First-principles data

## trigonal ordered In0.375Ga0.625N [P3m1]
N12-SX results
calculated min. direct gap: 1.616 eV

## orthorhombic Sc3InBN5 [Imm2]
PET-OMAD-S (machine-learned potential) results
remark: without LO-TO splitting
maximum zone-center phonon frequency (no LO-TO splitting): 676 1/cm

## monoclinic Ag2GeS3 [Cc]
r2SCAN+SOC results
calculated energy gap: 0.88 eV
measured: Ag2GeS3 (Cmc21): band gap 1.98 eV (optical absorption edge)

## tetragonal Ta3Nb2Zn [P4/mmm]
AM05 results
N(E) within ~0.2 eV of EF: 0.923 states/eV per atom

## half-Heusler TaFeSb [F-43m], +0.8% biaxial strain in the (111) plane
PBEsol results
calculated energy gap: 0.84 eV
measured: unstrained TaFeSb (F-43m): band gap 0.53 eV (room-temperature FTIR reflectance)

## tetragonal titanium digermanide (TiGe2) [I4/mmm]
HSEsol results
lowest zone-center optical phonon frequency (negative if imaginary): 129.3 1/cm

## tetragonal K2HgSiSe4 [I-42m], +1.2% uniaxial strain along [001]
vdW-DF2 results
energy relative to the unstrained structure: 0.742 meV/atom
longitudinal stress in uniaxial tension (+) or compression (−): 0.673 GPa

## SrCa2Cu [P4mm]
PBEsol results
average volume per atom: 32.5 A^3/atom